Simulation summary

orthorhombic Rb2CuVS4 (Fddd, No. 70), geometry optimized at the r²SCAN+rVV10 level / CAM-B3LYP / computed direct gap Eg^dir: 5.39 eV
Nd2Ti2O7 (P21) / PBE+D3 (remark: 4f levels left out) / computed band gap: 3.0 eV
cubic nickel (Ni) (Fm-3m, No. 225) / LDA / compression modulus: 255 GPa; vs expt.: bulk modulus 190 GPa (fcc)
WTe2 (Pmn21) / MS2 / ΔEf: -0.1 eV atom⁻¹; vs expt.: formation enthalpy -38 kJ/mol (single crystal, 298.15 K, fluorine combustion calorimetry)
Pd2Si (P-62m) / revTPSS / ΔEf: -0.8 eV atom⁻¹; vs expt.: formation enthalpy -240 kJ/mol (298 K)
sylvanite (AgAuTe4) / rVV10 / volume per atom: 30 Å³ per atom; vs expt.: volume 27.81 Å³/atom (diffraction)
UO (Fm-3m) / LDA / volume per atom: 14 Å³ per atom; vs expt.: volume 14.89 Å³/atom (diffraction)
matlockite-type lead bromofluoride / BEEF-vdW / computed direct gap Eg^dir: 2.84 eV
orthorhombic Fe4O5 (Cmcm, No. 63) / r2SCAN+rVV10 / compression modulus: 212 GPa; vs expt.: bulk modulus 185.7 GPa (high-pressure Fe4O5, X-ray diffraction under compression)
rock salt niobium(IV) carbide (Fm-3m, No. 225) / BEEF-vdW / longitudinal acoustic velocity (vL): 8.59 km/s / transverse sound velocity: 5.13 km/s / ΘD: 750 K; vs expt.: Debye temperature 740 K (NaCl type, from elastic constants)
spinel cobalt chromite (Fd-3m, No. 227) / BEEF-vdW, with its ensemble's spread / ΔEf: -1.7 eV atom⁻¹; vs expt.: formation enthalpy -1437.5 kJ/mol (298.15 K)
CsCl-type ScAl / BLYP / volume per atom: 20 Å³ per atom